Calculated properties

At the DFT-PBE level, PtNi3Ge4 (Pm) (+3% biaxial strain in the (001) plane) shows a cell length a of 5.631 Å, a b lattice parameter of 3.668 Å, a c of 5.768 Å, a mass per unit volume of 9.225 g/cm3, an average distance from each atom to its closest neighbor of 2.410 Å and a minimum first-shell coordination distance d_min of Ge of 2.350 Å.
At the HSE03 level, TiHf2O6 (No. 164) shows a calculated energy band gap of 3.22 eV.
According to DFT-PBEsol, NiCoMn2 (No. 123) has a heat of formation of 0.04 eV/atom.
At the DFT-PBEsol level, Co3Th (No. 166) (+1% (0001) biaxial strain) shows a density of states N(E) averaged over approximately EF ± 0.4 eV of 1.475 states/eV per atom, a spin polarization near the Fermi level of -15.31 %, a maximum site-projected spin moment of 0.588 μB, an E(ε) − E(0) of 2.724 meV/atom and an average in-plane normal stress (+ tensile, − compressive) of 2.891 GPa.
According to CHGNet 0.3.0 (machine-learned potential), half-Heusler MnNiSb (+2.4% uniaxial deformation along [001]) has a V/N of 17.4 Å³ per atom. As measured, unstrained MnNiSb (F-43m) has a volume of 17.16 Å³/atom (diffraction).
According to PET-MAD-S 1.6 (machine-learned potential), ordered SnS0.2Se0.8 (No. 71) has a V/N of 26.9 Å³ per atom.
At the hybrid DFT (HSE06) level, zircon-type LuPO4 (I41/amd) shows a calculated energy band gap of 7.99 eV. Experimentally, it has a band gap of 8.27 eV (approximate value).
According to DFT-PBE, rhombohedral barium titanate has a V/N of 13.5 Å³ per atom. Measurements on it find a volume of 12.85 Å³/atom (diffraction).
According to DFT (LDA), Cd3Cu3P4 (P-42m) (at 6 GPa) (remark: doubtful) has a density of states N(E) averaged over approximately EF ± 0.2 eV of 0.440 states/eV per atom.
According to DFT-PBE, AuSbS2 (No. 12) has a cell length a of 7.004 Å, a b lattice parameter of 3.875 Å, a c of 7.362 Å, a mass per unit volume of 7.205 g/cm3, an average distance from each atom to its closest neighbor of 2.641 Å and a conventional unit cell angle β of 118.0 °.
At the DFT-PBE level, Ni12Y2As7 (No. 174) (+1% (0001) biaxial strain) shows a strain perpendicular to the (0001) plane of -0.987 %.
At the DFT-PBE level, CoPtFeMn (No. 99) shows a density of states N(E) averaged over approximately EF ± 0.2 eV of 0.685 states/eV per atom, an average vF of 3.266 10⁵ m/s, a spin polarization near the Fermi level of -53.10 % and a maximum site-projected spin moment of 3.419 μB.
According to vdW-DF-C09, Ga7Pd3 (No. 229) has a density of states N(E) averaged over approximately EF ± 0.4 eV of 0.237 states/eV per atom.
At the DFT-PBEsol level, In8CuAu (No. 21) (-4.5% (001) biaxial strain) (remark: doubtful) shows a density of states N(E) averaged over approximately EF ± 0.2 eV of 0.424 states/eV per atom and an E(ε) − E(0) of 27.75 meV/atom.
According to DFT (LDA), hafnium trisulfide (No. 11) (-1% uniaxial deformation along [001]) has a calculated energy band gap of 0.94 eV. As measured, unstrained HfS3 (P21/m) has a band gap of 1.95 eV.
According to DFT-PBEsol, ordered Ti2Mg0.5Zn0.5S4 (No. 216) (cell parameters taken from Sc4MgZnS8) (remark: doubtful) has a maximum site-projected spin moment of 0.581 μB.
At the MACE-MPA-0 (machine-learned potential) level, RuCu2Co2 (I4/mmm) shows a V/N of 12.0 Å³ per atom.
At the CHGNet 0.3.0+D3(BJ) (machine-learned potential) level, ordered InTe0.5Se0.25S0.25 (No. 156) (under biaxial strain of -1.5% in the (0001) plane, other dimensions fixed) (remark: doubtful: it relaxed to a cell whose proportions differ from the given one's by over 8%) shows an E(ε) − E(0) of 1.788 meV/atom and an average in-plane normal stress (+ tensile, − compressive) of -0.586 GPa.
At the PET-OMAD-S+D3(BJ) (machine-learned potential) level, sodium hexafluoroantimonate (No. 225) (-0.8% uniaxial deformation along [110]) shows a V/N of 18.2 Å³ per atom. As measured, unstrained NaSbF6 (Fm-3m) has a volume of 17.13 Å³/atom (diffraction).
At the MS2 level, PdFe (Pm-3m) (remark: not the ground state) shows a net spin moment of 1.72 Bohr magnetons per atom. Measurements on Fe0.5Pd0.5 (alloy, Fm-3m) find a saturation moment per atom of 1.586 μB.
According to DFT-PBEsol, ScInN2 (P4/mmm) (-0.5% uniaxial strain along [110]) (remark: doubtful) has a hole effective mass mh* harmonically averaged over directions of 0.511 m0.
According to DFT-PBE, ordered Cd0.5Hg0.5S (No. 31) has a V/N of 26.5 Å³ per atom.
At the DFT (r2SCAN) level, cobalt titanate (No. 148) shows a net spin moment of 0.00 Bohr magnetons per atom.
According to DFT-PBEsol, rutile titanium dioxide (+2.4% (001) biaxial strain) has a strain perpendicular to the (001) plane of -1.383 %.
At the DFT-PBEsol level, ScInAl2O6 (R3) (-1% biaxial strain in the (10-10) plane) shows a calculated energy band gap of 3.40 eV.
At the GLLB-SC level, ordered Ga0.5Al0.5N (No. 156) (+1.5% (0001) biaxial strain) shows a hole effective mass mh* harmonically averaged over directions of 0.595 m0.
At the DFT-PBE level, NbTaCN (No. 8) (P = 6 GPa) shows a longest Nb–X distance (X = first-shell neighbor) of 2.255 Å and a (V − V0)/V0 of -1.907 %.
According to vdW-DF-cx, Ti2NbN3 (Fmmm) has a V/N of 9.9 Å³ per atom.
According to DFT (LDA), Mg4SSeTe2 (P3m1) has a hole effective mass mh* harmonically averaged over directions of 0.499 m0.
According to DFT-PBE, GaAlIn2Sc2N6 (No. 6) (-0.5% (010) biaxial strain) has a longest Sc–X distance (X = first-shell neighbor) of 2.348 Å and a strain perpendicular to the (010) plane of 0.269 %.
According to DFT (r2SCAN), orthorhombic lanthanum tantalate (remark: doubtful: it includes the strain energy of another functional's geometry) has a heat of formation of -3.56 eV/atom.
At the DFT-PBE level, ordered In0.6Al0.4As0.6Sb0.4 (No. 160) shows a V/N of 29.8 Å³ per atom.